Simulation summary

## NaCl-type KBr
optB88-vdW results
bulk modulus: 17 GPa
experimental value: bulk modulus 14.8 GPa

## monoclinic TiCl4 [#14]
r²SCAN+D3 results
formation energy: -1.86 eV per atom

## Ruddlesden–Popper Sr3Ti2O7 [I4/mmm]
r2SCAN results
formation energy: -3.40 eV per atom

## orthorhombic InVO4
B3LYP results
lattice constant a: 5.759 Å
lattice constant b: 8.695 Å
lattice constant c: 6.734 Å
experimental value: a = 5.733, b = 8.501, c = 6.559 Å (powder XRD, on the paper's own axes)